Simulation summary

Task: estimate the GFN1-xTB (tight binding) result for Si2GeC (Ama2).
Answer: calculated band-gap energy 0.00 eV

Task: estimate the DFT-PBE result for a neutral O vacancy (next to 1 Si and 2 Sn) in SnSiO4 (Cmmm) (under +1% of biaxial strain in the (001) plane ({001} on the underlying tetragonal axes), 24-atom cell, from the pure elements) (remark: doubtful: it includes the strain energy of another functional's geometry).
Answer: defect formation energy 3.39 eV

Q: What does SevenNet-l3i5 (machine-learned potential) give for LaAlO3 (I4/mcm)?
A: The average volume per atom is 11.1 Å3/atom.
In experiments on LaAlO3 (Pm-3m), the volume is 11.08 Å³/atom (diffraction).

Task: estimate the DFT-r2SCAN result for ordered Sn0.5Ge0.5 (R-3m) (remark: doubtful).
Answer: near-Fermi-level density of states (DOS, window half-width ≈ 0.2 eV) 0.030 states/eV per atom

Q: What does rev-vdW-DF2 give for an atomically thin sheet of GeSb2Se4 (R3m) (1-layer) (remark: doubtful)?
A: The conduction band minimum below the vacuum level is 5.74 eV.

Task: estimate the HSE06@PBE result for a (100) slab of InGaAlAs3 (approximately 8 Å in thickness, {100}-oriented with respect to the parent tetragonal axes).
Answer: conduction band minimum below the vacuum level 3.75 eV

Task: estimate the DFT-HSE06 result for an atomically thin sheet of Ga3P3H2 (R3m) (1-layer).
Answer: calculated band-gap energy 2.21 eV

Q: What does SevenNet-0 (machine-learned potential) give for a rutile ZnF2(001) slab (7.9 Å slab)?
A: The surface formation energy is 0.67 J/m2.

Task: estimate the PET-MAD-S 1.6 (machine-learned potential) result for TiTaRu2 (P4/mmm).
Answer: average volume per atom 15.3 Å3/atom

Task: estimate the PET-OMat-S+D3(BJ) (machine-learned potential) result for an atomically thin sheet of ordered Ge0.5Si0.5P (Cm) (N = 2 layers).
Answer: cleavage energy 0.35 J/m2

Q: What does DFT-PBEsol give for a MoGeSi(110) slab (I4mm) (11.5 Å slab)?
A: The surface formation energy is 2.19 J/m2.

Q: What does DFT-HSE06 give for Ge2BiSbTe5 (Cm)?
A: The calculated energy separation between the highest filled and lowest empty states is 0.141 eV.

Task: estimate the DFT-PBE result for CdBi2O6 (Pmn21).
Answer: formation energy from the elements -0.78 eV/atom

Task: estimate the PBE+D3(BJ) result for Sb replacing Se (site 7 of 7) in W3MoSSe7 (P3m1) (1 of 28 replaced).
Answer: unit-cell edge length a 3.264 Å, c lattice constant 25.51 Å, average distance from the impurity site to the 3 nearest atoms 2.760 Å and relative variation of the volume per atom 0.495 %

Q: What does r²SCAN+rVV10 give for a ThCl4(110) slab (I41/amd) (11.9 Å slab)?
A: The conduction band minimum below the vacuum level is 4.43 eV.

Q: What does PBE+D3(BJ) give for ZrNbMo4S12 (Cm)?
A: The formation energy from the elements is -1.07 eV/atom.

Task: estimate the DFT-PBE result for the (110) surface of L10 PtPd (P4/mmm) (13.6 Å film) (remark: doubtful: it includes the strain energy of another functional's geometry).
Answer: surface formation energy 1.68 J/m2

Task: estimate the DFT-PBEsol result for ordered InP0.5Sb0.5 (P-4m2).
Answer: unit-cell edge length a 4.377 Å and c lattice constant 6.213 Å

Q: What does DFT-PBE give for a WC-type NbN(11-20) slab (P-6m2) (5.9 Å slab)?
A: The surface formation energy is 2.82 J/m2.

Task: estimate the SevenNet-0 (machine-learned potential) result for Be3PBi (Pmm2) (remark: doubtful: it relaxed to a cell whose proportions differ from the given one's by over 8%).
Answer: maximum zone-centre phonon frequency ω_max of the modelled cell 579.2 cm-1

Task: estimate the PET-OMAD-S+D3(BJ) (machine-learned potential) result for Si substituting for Ga in AgGaNBr (R3m) (1 in 7).
Answer: substitution energy -0.79 eV

Q: What does MACE-MPA-0 (machine-learned potential) give for Sn2Si6Ge3C5 (Imm2)?
A: The average volume per atom is 15.6 Å3/atom.

Task: estimate the DFT-PBEsol result for P substituting for S (site 3 of 4) in Nb3S2O2 (Pm) (12.5% P).
Answer: near-Fermi-level density of states (DOS, window half-width ≈ 0.4 eV) 0.416 states/eV per atom

Task: estimate the PBE+D3(BJ) result for t-Se.
Answer: electron band mass 0.09 m0